crystal & symmetry & system & functional & remark & result & expt. \\
\hline
Na$_3$AgBr$_3$I & #221 & - & r²SCAN & doubtful & directionally averaged hole effective mass (harmonic mean) 0.759 m_e & - \\
Ni3Pd & I4/mmm & on the lattice of Pt3Pd & PBEsol & - & softest optical mode frequency at q = 0 (negative if unstable) 58.63 cm⁻¹ & - \\
Ba$_4$SbAs & #123 & with the lattice vectors of Sr$_4$SbAs & HSE06 & - & density of states N(E) averaged over approximately E$_F$ ± 0.2 eV 0.399 states/eV per atom & - \\
AgTlTe & #187 & - & rMS-RPBEl & doubtful: it includes the strain energy of another functional's geometry & formation enthalpy -0.19 eV atom⁻¹ & AgTlTe (Pnma): formation enthalpy = -62.8 kJ/mol, or -0.217 eV/atom (298 K, EMF) \\
YLu3O8 & Cm & - & MACE-MPA-0 (machine-learned potential) & - & mean atomic volume 12.5 Å³ per atom & - \\
Cd4BeTe5 & R3m & - & PBEsol & without LO-TO splitting & highest optical phonon frequency at Γ 461 cm⁻¹ & - \\
HfMnFe$_6$Al$_4$ & #12 & - & r²SCAN & doubtful: it relaxed to a cell whose proportions differ from the given one's by over 8% & mean atomic volume 13.2 Å³ per atom & - \\
ThOHBr & R-3m & - & SevenNet-0+D3(BJ) (machine-learned potential) & - & incompressibility 54 GPa & - \\
Ta$_2$Nb$_3$CN$_4$ & #187 & - & PET-OMat-S (machine-learned potential) & without LO-TO splitting & highest optical phonon frequency at Γ 662 cm⁻¹ & - \\
Ga$_3$Al$_2$Sb$_5$ & #44 & - & r²SCAN & without LO-TO splitting & highest optical phonon frequency at Γ 321 cm⁻¹ & - \\
Ni$_2$Ga$_2$Pb & #164 & - & r²SCAN & - & D$_{calc}$ 9.550 g/cc; avg. NN distance r$_{NN}$ 2.412 angstrom; length of lattice vector a 4.380 angstrom; length of lattice vector c 4.856 angstrom; average nearest-neighbor distance at the 6-coordinate Pb site 2.625 angstrom & - \\
hexagonal MnCoGe & #194 & +2.4% (10$\bar{1}$0) biaxial strain, out-of-plane dimension fixed & PBEsol & - & density of states N(E) averaged over approximately E$_F$ ± 0.2 eV 0.804 states/eV per atom; spin polarization ratio near the Fermi energy -9.64 %; largest on-site spin moment 2.669 μB; elastic strain energy 17.05 meV atom⁻¹; mean in-plane normal stress in the tension-positive convention 8.562 GPa & MnCoGe (hexagonal Ni2In-type, P63/mmc): ordered moment = 2.4 μB (for Mn, NMR) \\
CsYTeSe & #160 & with the lattice vectors of CsAcTeSe & PBEsol & - & softest optical mode frequency at q = 0 (negative if unstable) 37.79 cm⁻¹; mean high-frequency relative permittivity 5.849; polarization-averaged long-wavelength refractive index 2.418; double refraction (n$_e$ − n$_o$) -0.330 & - \\
Pb4CdSTe4 & R-3m & -1.6% biaxial strain in the (0001) plane & r²SCAN & without LO-TO splitting & highest optical phonon frequency at Γ 194 cm⁻¹ & - \\
V2MoFe & F-43m & - & PBEsol & without LO-TO splitting & highest optical phonon frequency at Γ 285 cm⁻¹ & - \\
MgLaPt2Zn2 & P-3m1 & - & rSCAN & doubtful: it includes the strain energy of another functional's geometry & formation enthalpy -0.86 eV atom⁻¹ & - \\